Calculated properties

| formula | symmetry | case | functional | remark | result | expt. |
|---|---|---|---|---|---|---|
| LiRhAl2 | Fm-3m | (110) surface, 6.4 Å film | DFT (PBEsol) | - | surface energy per unit area 1.53 J/m² | - |
| monoclinic Ag5 Li2 | C2/m, monoclinic | (001) surface, 8.6 Å slab | DFT (PBE) | - | surface energy per unit area 0.65 J/m² | - |
| CrO3 | Ama2 | - | DFT (r2SCAN) | - | theoretical width of the largest electronic gap close to EF 2.170 eV; theoretical HOMO-LUMO gap 2.170 eV | optical gap = 2.0 eV |
| tetragonal Cu1 La1 O1 Se1 | P4/nmm, tetragonal | - | DFT (PBE) | - | a-axis lattice constant 4.074 Å; c 8.855 Å | a = 4.067, c = 8.801 Å |
| SiO2 | Cc | - | SevenNet-l3i5 (machine-learned potential) | - | V/N 15.8 Å³/atom | volume = 14.65 Å³/atom (diffraction) |
| Cu2InGaO4 | P-3m1 | (10-10) surface, 13.6 Å film | DFT (PBEsol) | - | surface energy per unit area 0.58 J/m² | - |
| trigonal K3 Na1 O6 Te2 | P3̄, trigonal | - | SCAN | - | ΔHf -1.67 eV/atom | - |
| cubic Co₃O₄ | - | - | WC | - | theoretical HOMO-LUMO gap 0.154 eV | - |
| trigonal Ag2 Cu1 In1 | P3m1, trigonal | (112̄0) surface, 8.9 Å slab | DFT (PBE) | doubtful | density of states N(E) averaged over approximately EF ± 0.2 eV 0.406 states/eV per atom | - |
| orthorhombic Nb3 Si8 W1 | Immm, orthorhombic | neutral silicon vacancy (site 3 of 3), supercell size: 36 atoms | DFT (PBE) | - | average outward displacement of the defect's nearest neighbors 0.020 Å; maximum change in position of a host atom 0.088 Å | - |
| trigonal Co2 Pd1 | P3̄m1, trigonal | - | DFT (PBE) | - | density of states N(E) averaged over approximately EF ± 0.4 eV 1.052 states/eV per atom; degree of spin polarisation around EF -64.56 %; maximum local spin moment 1.803 Bohr magnetons | - |
| MgGdGa | P-62m | (10-10) surface, 6.3 Å film | DFT (PBEsol) | - | workfunction 3.07 eV | - |
| tetragonal Mg3 O4 Zn1 | I4/mmm, tetragonal | (100) surface, 10.7 Å slab | DFT (PBE) | - | mean distance to the closest neighbouring atom 2.116 Å; vertical distance between the film's topmost and bottommost nuclei 8.676 Å; shortest interatomic contact 2.092 Å | - |
| tetragonal Ge1 Si3 | P4̄m2, tetragonal | - | DFT (PBE) | - | crystal density 3.080 g/cc; mean distance to the closest neighbouring atom 2.386 Å; mean Ge–neighbor distance (4 nearest neighbors) 2.414 Å; mean Si–neighbor distance (4 nearest neighbors) 2.389 Å | - |
| rhombohedral C1 N1 Nb2 | R3̄m, rhombohedral | (112̄0) surface, 9.5 Å slab | PET-OMAD-S (machine-learned potential) | - | surface energy per unit area 2.80 J/m² | - |
| hexagonal close-packed Al | - | neutral oxygen interstitial defect, 36-atom cell, chemical potentials of the pure elements | DFT (PBEsol) | - | ΔEf -3.49 eV | - |
| cubic Cs2 F6 Pd1 | Fm3̄m, cubic | (110) surface, 6.3 Å slab | DFT (r2SCAN) | - | theoretical electronic band gap 2.87 eV | - |
| monoclinic Hf1 Si8 Ti2 Zr1 | Cm, monoclinic | tantalum incorporated on the titanium sublattice, 1 in every 4 substituted | r²SCAN+SOC | doubtful: it includes the strain energy of another functional's geometry | substitution energy E_sub 0.83 eV | - |
| orthorhombic C1 N5 Ta6 | Amm2, orthorhombic | - | DFT (PBE) | - | density of states N(E) averaged over approximately EF ± 0.4 eV 0.131 states/eV per atom; G_Hill 180.1 GPa; modulus of elasticity (Hill average) 450.1 GPa | - |
| rhombohedral Cu1 I1 In1 P1 | R3m, rhombohedral | (112̄0) surface, 18.6 Å slab | DFT (PBEsol) | doubtful: it includes the strain energy of another functional's geometry | surface energy per unit area 0.50 J/m² | - |
| Sn4S2Te5Se | Pm | - | PET-OMAD-S (machine-learned potential) | doubtful: it includes the strain energy of another functional's geometry | excess enthalpy over a mechanical mixture of P2/m Sn₂SSe₃ and P2/m Sn₂STe₃ 6.965 meV/atom | - |
| LaIr2Si2 | P4/nmm | (100) surface, 4.2 Å film | DFT (PBEsol) | - | surface energy per unit area 1.72 J/m² | - |
| rhombohedral As1 Cl1 Mg2 | R3m, rhombohedral | (112̄0) surface, 10.9 Å slab | hybrid DFT (HSE06) | - | ionization potential 4.92 eV | - |
| monoclinic Li1 Na1 S2 | C2/m, monoclinic | (010) surface, 11.4 Å slab | DFT (PBEsol) | - | surface energy per unit area 0.45 J/m² | - |